DFT results

crystal & space group & observed & theory & mean atomic volume [Å³/atom] \\
\hline
monoclinic TaO$_{2}$ & P2$_{1}$/c & TaO2 (I41/a): volume = 11.31 Å³/atom (diffraction) & DFT (PBEsol) & 11.5 \\
hexagonal V$_{4}$Ni$_{3}$ & P6/mmm & - & HSE06 hybrid DFT & 11.8 \\
monoclinic Y$_{6}$SiSe$_{3}$S$_{2}$ & C2/m & - & DFT (PBEsol) & 22.3 \\
PtCuAl & F-43m & - & PET-OMat-S (machine-learned potential) & 16.8 \\
orthorhombic ordered In$_{0.75}$Ga$_{0.25}$Sb & Amm2 & - & r2SCAN meta-GGA & 35.5 \\
hexagonal Hf$_{3}$Cu$_{4}$Ge$_{2}$ & P$\bar{6}$2m & - & r2SCAN meta-GGA & 15.3 \\
orthorhombic Mo$_{2}$BC & Cmcm & - & DFT (PBEsol) & 10.2 \\
orthorhombic LaIrGa$_{3}$ & Fmm2 & - & PET-OMat-S (machine-learned potential) & 20.3 \\